Ag1 Cl6 Ga1 K2 in Fm-3m, No. 225, under biaxial strain of -0.5% in the (111) plane
functional: PBEsol
cell length a: 9.968 Å
D_calc: 3.142 g cm⁻³
avg. NN distance rNN: 2.626 Å
shortest Cl–neighbor distance in the first coordination shell: 2.375 Å
maximum first-shell bond length around chlorine: 2.609 Å
lattice strain perpendicular to the (111) planes: 0.637 %

Al1 Li2 P1 Te1 in P4/mmm, No. 123
functional: PBEsol
average volume per atom: 19 Å³/atom

Cr2 Hf1 N4 Ti1 in P2/m, No. 10
functional: WC
D(E) averaged from about 0.2 eV below to about 0.2 eV above EF: 0.257 states/eV per atom
spin polarisation near the Fermi level: -65.95 %
maximum local spin moment: 2.032 Bohr magnetons

Cd2 S1 Se1 in P3m1, No. 156
functional: HSE03
computed bandgap energy: 1.4 eV

Co4 Ge1 Mn2 Sb1 in R-3m, No. 166, under biaxial strain of -3% in the (0001) plane
functional: PBEsol
D(E) averaged from about 0.2 eV below to about 0.2 eV above EF: 0.669 states/eV per atom
spin polarisation near the Fermi level: -24.46 %
maximum local spin moment: 2.964 Bohr magnetons

W7Re in C2/m
functional: optB88-vdW
ΔHf: 0.0 eV atom⁻¹

Bi1 H6 K1 Mg1 in P3m1, No. 156
functional: r2SCAN
ΔHf: 0.1 eV atom⁻¹

pyrolusite (MnO2)
functional: SCAN
net spin moment: 0.0 μB per atom

Pt2 S2 Se1 Sn1 Te3, nanosheet
functional: r2SCAN
remark: doubtful
ionization potential: 5.6 eV

AgCuCr2Se4 in Cm, +2% biaxial strain in the (001) plane
functional: LDA
maximum first-shell bond length around selenium: 2.649 Å
lattice strain perpendicular to the (001) planes: -2.398 %

wurtzite-derived ZnSiN2, (001) in-plane biaxial strain of +1%, no out-of-plane cell relaxation
functional: PBEsol
electron effective mass m*: 0.32 m0

LiBiHf2O6 in P4/mmm
functional: PET-OMAD-S (machine-learned potential)
average volume per atom: 13 Å³/atom

cubic BaZrO3 in Pm-3m, No. 221, (111) in-plane biaxial strain of +2%, no out-of-plane cell relaxation
functional: PBE
remark: without LO-TO splitting
highest Γ-point phonon frequency: 435 cm^-1
observed: unstrained BaZrO3 (cubic perovskite, Pm-3m): highest zone-centre phonon = 516 cm⁻¹ (single crystal, infrared reflectivity with Kramers-Kronig analysis)

CuPt-ordered InGaSb2
functional: PBEsol
average volume per atom: 32 Å³/atom

Bi1 Cu2 In1 O4 in P2/m, No. 10
functional: PBE
mean distance between the bismuth site and the 6 closest atoms: 2.399 Å

alpha-Ga2O3 in R-3c, +1.2% uniaxial strain along [0001]
functional: MACE-MPA-0 (machine-learned potential)
average volume per atom: 10 Å³/atom
observed: unstrained Ga2O3 (C2/m): volume = 10.44 Å³/atom (273 K, diffraction)

Mo, under biaxial strain of +1.5% in the (001) plane
functional: PBE
D_calc: 9.912 g cm⁻³
avg. NN distance rNN: 2.754 Å
shortest Mo–neighbor distance in the first coordination shell: 2.754 Å
maximum first-shell bond length around molybdenum: 2.754 Å
lattice strain perpendicular to the (001) planes: -0.931 %
observed: unstrained Mo (bcc, Im-3m): density = 10.2 g/cm³ (298 K)

Ce1 La1 Sb2 Te2 in P4mm, No. 99, uniaxially strained by -1.5% along [100], zero transverse strain
functional: PBEsol
computed bandgap energy: 0.0 eV

O2 Te1, nanosheet
functional: PBEsol+SOC
direction-averaged hole mass mh (harmonic mean): 0.622 m0

Mn1 Si1 in F-43m, No. 216
functional: LDA
ΔHf: 1.0 eV atom⁻¹
observed: Mn1 Si1 (P213): formation enthalpy = -60.7 kJ/mol (298 K)

WSe3 in P6/mmm
functional: PBE
elastic constant C33: 148.2 GPa
elastic constant C44: 13.34 GPa

In3GaSb4 in P-43m
functional: PBE
remark: doubtful
frequency of the lowest Γ-point optical mode (negative values denote imaginary frequencies): 34.29 cm^-1

Mo2 Re1 S3 Se3, nanosheet, under an in-plane biaxial strain of +1%
functional: PBE
computed bandgap energy: 0.0 eV

O3 Pb1 Zr1 in Amm2, No. 38, under biaxial strain of -0.5% in the (010) plane
functional: PBEsol
maximum first-shell bond length around oxygen: 2.200 Å
lattice strain perpendicular to the (010) planes: 0.401 %

CsRbCl2 in P4/mmm, -1% biaxial strain in the (001) plane
functional: RPBE
electron effective mass m*: 0.36 m0

GaH2F in P4/mmm
functional: PET-MAD-S 1.6 (machine-learned potential)
remark: without LO-TO splitting
highest Γ-point phonon frequency: 1717 cm^-1

Al5 As5 In2 Sb2 in R3m, No. 160, under biaxial strain of +1% in the (0001) plane
functional: PBE
cell length a: 4.289 Å
cell parameter along the c axis: 72.36 Å
D_calc: 4.246 g cm⁻³
avg. NN distance rNN: 2.531 Å
shortest Sb–neighbor distance in the first coordination shell: 2.655 Å
maximum first-shell bond length around antimony: 2.851 Å

As2 Ga3 P1 in I-4m2, No. 119, with the lattice vectors of In3PAs2
functional: GFN1-xTB (tight binding)
elastic constant C44: 26.21 GPa
Poisson's ratio from the Hill-averaged bulk and shear moduli: 0.153
polycrystalline longitudinal sound velocity: 3.876 km s⁻¹
polycrystalline transverse sound velocity: 2.480 km s⁻¹
θD^el: 268.7 K

Mn3 O8 V1 in R-3m, No. 166
functional: PBE+D3(BJ)
net spin moment: 0.8 μB per atom

O6 Pb1 Sr1 Ti2 in Amm2, No. 38
functional: r2SCAN
computed smallest direct gap: 2.955 eV

Ga4 In1 N5 in R3m, No. 160, under biaxial strain of -3% in the (0001) plane
functional: PBEsol
average volume per atom: 12 Å³/atom

cubic perovskite PbSnO3 in Pm-3m, No. 221
functional: HSE06@PBE
computed bandgap energy: 3.1 eV
observed: PbSnO3 (Fd-3m): band gap = 2.8 eV (powder, UV-vis diffuse reflectance)